Computed values

Nb$_2$Sn$_3$Te$_{10}$ (space group P$\bar{3}$m1, no. 164) / rev-vdW-DF2 / ΔH$_f$: -0.18 eV atom⁻¹
V$_2$Se$_5$ (space group Pmmn, no. 59) / r2SCAN+D3(BJ) / mean atomic volume: 28.3 Å^3/atom
TiMo$_2$S$_6$ (space group Cm, no. 8), +2% (100) biaxial strain, out-of-plane dimension fixed / r2SCAN+D3(BJ) / electronic density of states near the Fermi level (within about 0.2 eV): 0.304 states/eV per atom / energy relative to the unstrained structure: 7.969 meV/atom / mean in-plane stress σ$_∥$ (positive = tensile): 3.544 GPa
Ca2SnO4 (space group Pbam), +3% biaxial strain in the (010) plane / GGA-PBEsol / mean atomic volume: 13.4 Å^3/atom [measured: unstrained Ca2SnO4 (Pbam): volume = 13.02 Å³/atom (diffraction)]
C15 ZrCo2 (space group Fd-3m), +1.5% biaxial strain in the (001) plane / GGA-PBEsol / lowest zone-center optical phonon frequency (negative if imaginary): 101.7 cm-1
SrMnIrAs$_2$ (space group F222, no. 22), +0.8% strain applied along the [001] axis / GGA-PBEsol / cell parameter a: 5.581 angstrom / unit-cell parameter b: 5.584 angstrom / lattice parameter c: 12.38 angstrom / mass per unit volume: 8.342 g/cm³ / mean NN distance: 2.601 angstrom / minimum first-shell distance around Ir: 2.439 angstrom
tungsten silicide (space group Pnma, no. 62) / HSE / mean atomic volume: 14.0 Å^3/atom [measured: WSi2 (I4/mmm): volume = 13.48 Å³/atom (diffraction)]
BeCAs$_2$ (space group I$\bar{4}$2d, no. 122) / r²SCAN / calculated band-gap energy: 0.00 eV